Q: What does HSE06 hybrid DFT give for the (100) surface of NbMoN [P4/nmm] (6.1 Å film)?
A: The average DOS within approximately ±0.2 eV of the Fermi level is 0.469 states/eV per atom.

Task: estimate the DFT-LDA result for L21 AlCo₂Nb.
Answer: average DOS within approximately ±0.2 eV of the Fermi level 0.733 states/eV per atom, average Fermi velocity 2.285 10⁵ m/s, spin polarisation of the electronic states near the Fermi level 3.80 % and largest on-site spin moment 0.847 μB
Measurements on it find an ordered moment of 0.67 μB (for Co).